* Heusler SnNi2Zr, (110)-oriented surface, 6.6-Å-thick slab: r²SCAN work function 4.09 eV
* In2Pd4Ca, thin film exposing the (100) face, around 8 Å in thickness, indices relative to the ordered structure's axes, outermost In exchanged for Tl: r²SCAN work function 4.09 eV
* TiNb3C2Ge2 (#156), (11-20)-oriented surface, 7.9-Å-thick slab: HSE12s work function 3.96 eV
* C54 Al2Ru, (010)-oriented surface, 6.0-Å-thick slab: r²SCAN work function 4.81 eV
* Sr2PbO4-type Mn2GeO4, (010)-oriented surface, 4.6-Å-thick slab: GGA-PBEsol (remark: not the ground state) work function 3.76 eV
* AlAu2 (#141), (001)-oriented surface, 11.4-Å-thick slab: r²SCAN work function 4.62 eV
* Ni2Mo (#191), (11-20)-oriented surface, 10.1-Å-thick slab: GGA-PBEsol work function 5.00 eV
* Pd2PtHf (#139), (100)-oriented surface, 5.9-Å-thick slab: r²SCAN work function 4.33 eV
* InRu4Hf5 (#123), (110)-oriented surface, 6.7-Å-thick slab: HSE work function 4.36 eV
* La2GaTe (R-3m), (11-20) surface, 6.5 Å film: HSE work function 2.74 eV
* Co2Ir (#12), (001)-oriented surface, 5.8-Å-thick slab: r²SCAN work function 5.14 eV
* InAgRbCl6 (#5), (100)-oriented surface, 10.4-Å-thick slab: HSE work function 6.64 eV
* Ni4HfMg3 (#123), (110)-oriented surface, 6.5-Å-thick slab: r²SCAN work function 4.15 eV
* Rh3ScY2, thin film exposing the (010) face, ~14 Å slab cut parallel to {110} of the cubic parent structure, with Ir occupying the outermost Rh sites: HSE work function 3.41 eV
* ZnAg4Sc5 (#123), (110)-oriented surface, 7.2-Å-thick slab: HSE work function 3.64 eV
* PtFeSc2, thin film exposing the (110) face, ~11 Å thick, outermost Fe replaced by Cu: GGA-PBEsol work function 3.83 eV
* Ti3Ru2 (P4/mmm), (110) surface, 4.3 Å film: vdW-DF-cx work function 3.89 eV
* FeSi2 (Fm-3m), (110) surface, 9.4 Å film: r²SCAN+rVV10 work function 4.88 eV [measured: FeSi2 (Cmce): work function = 4.7 eV (film, ultraviolet photoelectron spectroscopy)]
* Se (Pm-3m), (111) surface, 6.4 Å film: WC work function 5.00 eV [measured: Se (gray, P3121): work function = 5.9 eV (listed as electronic, not thermal, work function)]
* Zn4Pd2Pt3 (#164), (11-20)-oriented surface, 6.4-Å-thick slab: r²SCAN work function 4.96 eV
* Cu3Ca2 (#164), (10-10)-oriented surface, 10.6-Å-thick slab: r²SCAN work function 3.13 eV
* Fe2MnGe (#216), (110)-oriented surface, 4.0-Å-thick slab: r²SCAN work function 4.29 eV
* Pt4Cu (I4/m), (110) surface, 4.3 Å film: v2-sregTM work function 5.54 eV
* CaLaNiCu (Amm2), (010) surface, 5.9 Å film: GGA-PBEsol work function 3.35 eV